Simulation summary

We ran r2SCAN and r2SCAN+rVV10 on MgCdSn2As4 [I-4] and found that its high-frequency dielectric constant is 11.5, its ε$_0$ − ε$_∞$ is 2.45, its refractive index is 3.39, its birefringence δ is 0.089, its below-bandgap Fresnel reflectance is 0.296 and its high-frequency polarizability α$_∞$ is 41.0 Å³ per formula unit.
We ran r2SCAN+U and HSE06 on FeMnF$_5$ [C2/c, monoclinic] and found that its high-frequency dielectric constant is 2.57, its ε$_0$ − ε$_∞$ is 9.21, its refractive index is 1.60, its birefringence δ is 0.132, its below-bandgap Fresnel reflectance is 0.053 and its high-frequency polarizability α$_∞$ is 7.54 Å³ per formula unit.
When MnBa$_2$O$_4$ [I4/mmm, tetragonal] is calculated with r2SCAN+U and HSE06, the high-frequency dielectric constant is 5.44, the refractive index is 2.33, the birefringence δ is 0.193, the below-bandgap Fresnel reflectance is 0.160, the high-frequency polarizability α$_∞$ is 14.6 Å³ per formula unit and the ω$_{LO}$,max is 615 1/cm.
We ran r2SCAN and r2SCAN+rVV10 on Ca3Te2S [P-3m1] and found that its high-frequency dielectric constant is 5.62, its ε$_0$ − ε$_∞$ is 5.88, its refractive index is 2.37, its birefringence δ is 0.022, its below-bandgap Fresnel reflectance is 0.165 and its high-frequency polarizability α$_∞$ is 24.9 Å³ per formula unit.
We ran hybrid DFT (HSE06) on AgNO$_2$ [Imm2, orthorhombic] and found that its high-frequency dielectric constant is 3.50, its refractive index is 1.87, its birefringence δ is 0.382, its below-bandgap Fresnel reflectance is 0.092 and its high-frequency polarizability α$_∞$ is 5.56 Å³ per formula unit.
When Cs$_2$Te$_3$ [Cmc2$_1$, orthorhombic] is calculated with hybrid DFT (HSE06), the high-frequency dielectric constant is 6.55, the refractive index is 2.56, the birefringence δ is 0.978, the below-bandgap Fresnel reflectance is 0.192 and the high-frequency polarizability α$_∞$ is 34.6 Å³ per formula unit.
We ran r2SCAN and HSE06 on CrBeNd$_3$S$_7$ [P6$_3$, hexagonal] and found that its high-frequency dielectric constant is 6.60, its ε$_0$ − ε$_∞$ is 8.24, its refractive index is 2.57, its birefringence δ is 0.068, its below-bandgap Fresnel reflectance is 0.193 and its high-frequency polarizability α$_∞$ is 40.0 Å³ per formula unit.
When Ba3PtO4 [I4/mmm] is calculated with hybrid DFT (HSE06), the high-frequency dielectric constant is 4.62, the refractive index is 2.15, the birefringence δ is 0.169, the below-bandgap Fresnel reflectance is 0.133 and the high-frequency polarizability α$_∞$ is 19.0 Å³ per formula unit.
We ran hybrid DFT (HSE06) on AgCaSrSb [F$\bar{4}$3m, cubic] and found that its high-frequency dielectric constant is 46.5, its refractive index is 6.82, its birefringence δ is 0.000, its below-bandgap Fresnel reflectance is 0.554 and its high-frequency polarizability α$_∞$ is 25.5 Å³ per formula unit.
When Eu$_6$BaH$_2$Si$_3$B$_6$O$_{26}$ [P6mm, hexagonal] is calculated with hybrid DFT (HSE06), the high-frequency dielectric constant is 3.30, the refractive index is 1.82, the birefringence δ is 0.046, the below-bandgap Fresnel reflectance is 0.084 and the high-frequency polarizability α$_∞$ is 49.6 Å³ per formula unit.
When Ti$_8$CaSr$_7$O$_{24}$ [Pm$\bar{3}$m, cubic] is calculated with DFT (r2SCAN) (remark: has imaginary modes), the high-frequency dielectric constant is 5.63, the refractive index is 2.37, the birefringence δ is 0.000, the below-bandgap Fresnel reflectance is 0.166, the high-frequency polarizability α$_∞$ is 68.8 Å³ per formula unit and the ω$_{LO}$,max is 787 1/cm.
We ran DFT (r2SCAN) on Pb$_3$As$_2$O$_8$ [P2$_1$/c, monoclinic] and found that its high-frequency dielectric constant is 4.36, its ε$_0$ − ε$_∞$ is 25.3, its refractive index is 2.09, its birefringence δ is 0.074, its below-bandgap Fresnel reflectance is 0.124 and its high-frequency polarizability α$_∞$ is 25.2 Å³ per formula unit. When Pb3As2O8 (P21/c) is measured, the refractive index is 2.14 (at 589 nm).
We ran DFT (r2SCAN) on Zn$_2$Ba$_2$ClF$_7$ [P2$_1$/m, monoclinic] and found that its high-frequency dielectric constant is 2.58, its ε$_0$ − ε$_∞$ is 10.3, its refractive index is 1.61, its birefringence δ is 0.042, its below-bandgap Fresnel reflectance is 0.054 and its high-frequency polarizability α$_∞$ is 15.6 Å³ per formula unit.
When MoBaF$_7$ [P2$_1$/m, monoclinic] is calculated with hybrid DFT (HSE06), the high-frequency dielectric constant is 2.50, the refractive index is 1.58, the birefringence δ is 0.034, the below-bandgap Fresnel reflectance is 0.051 and the high-frequency polarizability α$_∞$ is 10.3 Å³ per formula unit.
When rutile MnF$_2$ [P4$_2$/mnm, tetragonal] is calculated with hybrid DFT (HSE06), the high-frequency dielectric constant is 2.28, the refractive index is 1.51, the birefringence δ is 0.028, the below-bandgap Fresnel reflectance is 0.041 and the high-frequency polarizability α$_∞$ is 2.83 Å³ per formula unit. When it is measured, the electronic permittivity is 2.25 (rutile, single crystal, along c, infrared reflectivity), the refractive index is 1.476 (rutile, single crystal) and the size of the birefringence is 0.029 (at 632 nm).
We ran r2SCAN and r2SCAN+rVV10 on CaAs$_2$S$_4$ [P1, triclinic] and found that its high-frequency dielectric constant is 7.25, its ε$_0$ − ε$_∞$ is 12.9, its refractive index is 2.69, its birefringence δ is 0.652, its below-bandgap Fresnel reflectance is 0.210 and its high-frequency polarizability α$_∞$ is 26.6 Å³ per formula unit.
We ran hybrid DFT (HSE06) on PdK$_2$Se$_2$ [Immm, orthorhombic] and found that its high-frequency dielectric constant is 5.66, its refractive index is 2.38, its birefringence δ is 1.045, its below-bandgap Fresnel reflectance is 0.167 and its high-frequency polarizability α$_∞$ is 19.2 Å³ per formula unit.
We ran r2SCAN and HSE06 on CuSeO$_4$ [P2$_1$/m, monoclinic] and found that its high-frequency dielectric constant is 3.40, its ε$_0$ − ε$_∞$ is 3.92, its refractive index is 1.84, its birefringence δ is 0.053, its below-bandgap Fresnel reflectance is 0.088 and its high-frequency polarizability α$_∞$ is 7.76 Å³ per formula unit.
When Ca$_3$As$_2$O$_8$ [R$\bar{3}$m, rhombohedral] is calculated with hybrid DFT (HSE06), the high-frequency dielectric constant is 3.11, the refractive index is 1.76, the birefringence δ is 0.020, the below-bandgap Fresnel reflectance is 0.076 and the high-frequency polarizability α$_∞$ is 16.1 Å³ per formula unit.
When (NH4)2In2B2P4O16(OH)2 [P-1] is calculated with DFT (r2SCAN), the high-frequency dielectric constant is 2.59, the ε$_0$ − ε$_∞$ is 3.47, the refractive index is 1.61, the birefringence δ is 0.018, the below-bandgap Fresnel reflectance is 0.055 and the high-frequency polarizability α$_∞$ is 31.0 Å³ per formula unit.
When NaTeF$_5$ [Pnma, orthorhombic] is calculated with DFT (r2SCAN), the high-frequency dielectric constant is 2.15, the refractive index is 1.46, the birefringence δ is 0.064, the below-bandgap Fresnel reflectance is 0.036, the high-frequency polarizability α$_∞$ is 7.03 Å³ per formula unit and the ω$_{LO}$,max is 627 1/cm.
We ran r2SCAN and HSE06 on Cu$_2$Na$_2$Si$_4$O$_{11}$ [P$\bar{1}$, triclinic] and found that its high-frequency dielectric constant is 2.42, its ε$_0$ − ε$_∞$ is 2.59, its refractive index is 1.55, its birefringence δ is 0.094, its below-bandgap Fresnel reflectance is 0.047 and its high-frequency polarizability α$_∞$ is 20.1 Å³ per formula unit.
When CuN$_3$ [I4$_1$/amd, tetragonal] is calculated with r2SCAN and r2SCAN+rVV10 (remark: has imaginary modes), the high-frequency dielectric constant is 6.77, the refractive index is 2.60, the birefringence δ is 0.988, the below-bandgap Fresnel reflectance is 0.198, the high-frequency polarizability α$_∞$ is 7.15 Å³ per formula unit and the ω$_{LO}$,max is 2202 1/cm.
We ran hybrid DFT (HSE06) on TaLiSiO$_5$ [C2/c, monoclinic] and found that its high-frequency dielectric constant is 3.31, its refractive index is 1.82, its birefringence δ is 0.122, its below-bandgap Fresnel reflectance is 0.084 and its high-frequency polarizability α$_∞$ is 9.92 Å³ per formula unit.
When ScSbSe$_3$ [R3m, rhombohedral] is calculated with hybrid DFT (HSE06), the high-frequency dielectric constant is 11.4, the refractive index is 3.38, the birefringence δ is 0.687, the below-bandgap Fresnel reflectance is 0.295 and the high-frequency polarizability α$_∞$ is 23.6 Å³ per formula unit.
We ran DFT (r2SCAN) on ZrZnCa$_2$S$_5$ [Cmc2$_1$, orthorhombic] and found that its high-frequency dielectric constant is 6.32, its ε$_0$ − ε$_∞$ is 18.0, its refractive index is 2.51, its birefringence δ is 0.211, its below-bandgap Fresnel reflectance is 0.186 and its high-frequency polarizability α$_∞$ is 29.5 Å³ per formula unit.
We ran DFT (r2SCAN) on Mg$_2$Ca$_2$GeSi [P4mm, tetragonal] and found that its high-frequency dielectric constant is 15.5, its ε$_0$ − ε$_∞$ is 12.2, its refractive index is 3.93, its birefringence δ is 0.420, its below-bandgap Fresnel reflectance is 0.354 and its high-frequency polarizability α$_∞$ is 27.8 Å³ per formula unit.
When In$_2$Ag$_2$GeS$_6$ [Cc, monoclinic] is calculated with DFT (r2SCAN), the high-frequency dielectric constant is 6.00, the ε$_0$ − ε$_∞$ is 4.16, the refractive index is 2.45, the birefringence δ is 0.078, the below-bandgap Fresnel reflectance is 0.177 and the high-frequency polarizability α$_∞$ is 38.8 Å³ per formula unit.
We ran r2SCAN and HSE06 on PuF$_3$ [P6$_3$/mmc, hexagonal] and found that its high-frequency dielectric constant is 2.88, its ε$_0$ − ε$_∞$ is 9.72, its refractive index is 1.70, its birefringence δ is 0.029, its below-bandgap Fresnel reflectance is 0.067 and its high-frequency polarizability α$_∞$ is 4.81 Å³ per formula unit. In experiments on PuF3 (P-3c1), the refractive index is 1.685 (at 589 nm, along c).
When Lu(CH$_3$ON)$_2$(HCO$_2$)$_3$ [C2, monoclinic] is calculated with DFT (r2SCAN), the high-frequency dielectric constant is 2.59, the ε$_0$ − ε$_∞$ is 3.65, the refractive index is 1.61, the birefringence δ is 0.046, the below-bandgap Fresnel reflectance is 0.055 and the high-frequency polarizability α$_∞$ is 19.8 Å³ per formula unit.
We ran hybrid DFT (HSE06) on HgP2 [Pna21] and found that its high-frequency dielectric constant is 10.3, its refractive index is 3.22, its birefringence δ is 0.027, its below-bandgap Fresnel reflectance is 0.276 and its high-frequency polarizability α$_∞$ is 12.5 Å³ per formula unit.
When alpha-PbO2-type GeO$_2$ is calculated with hybrid DFT (HSE06), the high-frequency dielectric constant is 3.95, the refractive index is 1.99, the birefringence δ is 0.047, the below-bandgap Fresnel reflectance is 0.109 and the high-frequency polarizability α$_∞$ is 3.24 Å³ per formula unit. Experimentally, GeO2 (P42/mnm) has an electronic permittivity of 4.1 (in the basal plane). Experimentally, GeO2 (amorphous) has a refractive index of 1.607 (at 589 nm). Experimentally, GeO2 (hexagonal, P3121) has a size of the birefringence of 0.04.